Compound; Space group; System; Theory; Remark; Result; expt.
orthorhombic CHf3N3V; Amm2; sheared by +1.5% between the [010] and [001] axes; LDA; -; "DOS near EF (about ±0.2 eV) 0.431 states/eV per atom; spin polarization around the Fermi energy 3.09 %; maximum site-projected spin moment 0.179 Bohr magnetons"; -
NaGe3; Pm-3m; -; PBEsol; -; bulk elastic modulus 56 GPa; -
hexagonal AgK5Se3; P-62m; -; HSE06@PBE; -; calculated minimum direct band gap 1.977 eV; -
hexagonal digallium triselenide (Ga2Se3); P6122; -; r2SCAN; doubtful: it includes the strain energy of another functional's geometry; ΔEf -0.67 eV/atom; Ga2Se3 (cubic, F-43m): formation enthalpy -408.8 kJ/mol (298 K)
CSi2; Imma; -; PET-OMAD-S (machine-learned potential); -; mean atomic volume 12.2 Å³ per atom; -
HfSiC2; P63mc; at 10 GPa; PBEsol; doubtful; εs 19.1; -
monoclinic SSn2Te3; Cm; (010) plane strained biaxially by +1.5%; LDA; -; DOS near EF (about ±0.4 eV) 0.436 states/eV per atom; -
orthorhombic B2Cr6Sn5; Amm2; -; PBE; -; mean atomic volume 16.2 Å³ per atom; -
monoclinic GaLi2O4Sc; C2/m; -; PET-OMat-S (machine-learned potential); -; bulk elastic modulus 106 GPa; -
indium(III) arsenide (InAs); -; uniaxial strain ∥ [111]: +0.75%; PET-OMat-S (machine-learned potential); -; mean atomic volume 29.8 Å³ per atom; unstrained InAs (F-43m): volume 27.79 Å³/atom (diffraction)
antifluorite dilithium selenide; -; -; WC; -; calculated minimum direct band gap 3.217 eV; -
rhombohedral Co2NiRu2Si10; R3m; -; PBEsol; -; DOS near EF (about ±0.4 eV) 0.342 states/eV per atom; -
orthorhombic nickel monosilicide (NiSi); Pmmn; (001) plane strained biaxially by -0.75%; r2SCAN; -; "DOS near EF (about ±0.2 eV) 0.268 states/eV per atom; mean Fermi velocity ⟨vF⟩ 6.076 10⁵ m/s"; -
WPtS4; P-6m2; +1% biaxial strain in the (0001) plane; PBEsol; -; DOS near EF (about ±0.2 eV) 0.504 states/eV per atom; -
tetragonal Au4In2Rb; I4/mcm; +1.6% strain along [001], no Poisson relaxation; PBEsol; -; calculated energy band gap 0.00 eV; -
trigonal N3NbTiW; P3m1; -; revTPSS; -; mean atomic volume 10.1 Å³ per atom; -
Ti3AlN4; P3m1; -; LDA; doubtful: it includes the strain energy of another functional's geometry; ΔEf -1.59 eV/atom; -
hexagonal Co6Ge5SiTi; P6mm; uniaxial strain ∥ [0001]: -1.5%; PBEsol; -; "DOS near EF (about ±0.4 eV) 0.746 states/eV per atom; maximum site-projected spin moment 0.000 Bohr magnetons; strain energy per atom 3.103 meV atom⁻¹; uniaxial stress (tension positive) -5.514 GPa"; -
Co5PdNi; Cm; -; PBE; -; "length of lattice vector a 8.428 Å; cell parameter along the b axis 2.554 Å; c lattice constant 7.571 Å; mass per unit volume 9.410 g/cm³; mean nearest-neighbour (NN) spacing 2.470 Å; lattice angle β of the conventional cell 95.25 °"; -
trigonal CGeSi2; P3m1; -; PBE; -; "length of lattice vector a 3.466 Å; c lattice constant 5.980 Å; mass per unit volume 3.758 g/cm³; mean nearest-neighbour (NN) spacing 2.053 Å; minimum first-shell coordination distance d_min of Si 1.923 Å; maximum first-shell Si–neighbour separation r_max 2.069 Å"; -
rhombohedral AlLa2N4Sc; R3m; -; WC; doubtful: the gap is so narrow that the bands may be inverted; effective mass of electrons 0.34 m₀; -
rhombohedral C2GeIn4; R3m; -; r2SCAN+rVV10; doubtful: it includes the strain energy of another functional's geometry; ΔEf 0.76 eV/atom; -
tetragonal CdSb4Sn2Zn; I-4; -; LDA; doubtful: it includes the strain energy of another functional's geometry; ΔEf 0.08 eV/atom; -
tetragonal AlFe2Mo; I4/mmm; (001) plane strained biaxially by +1.5%; PBEsol; -; mean atomic volume 12.4 Å³ per atom; -